Q: What does r²SCAN give for Mo₂GaC MAX phase (ε_biax = +2.4% in the (0001) plane)?
A: The mean atomic volume is 14 Å³ per atom.

Task: estimate the GGA-PBEsol result for ordered CdSe₀.₂₅S₀.₇₅ [P4̄3m].
Answer: mean atomic volume 26 Å³ per atom

Experimentally, PbSb2O6 (P-31m) at ambient pressure has a volume of 14.54 Å³/atom (diffraction).
Task: estimate the PET-OMat-S (machine-learned potential) result for PbSb₂O₆ [R3̄m] (at p = 1.5 GPa).
Answer: mean atomic volume 13 Å³ per atom

Task: estimate the AM05 result for ordered NiSe₀.₂₅Te₀.₇₅ [P3̄m1] (P3̄m1 configuration, 50% heteroatomic pairs).
Answer: mean atomic volume 17 Å³ per atom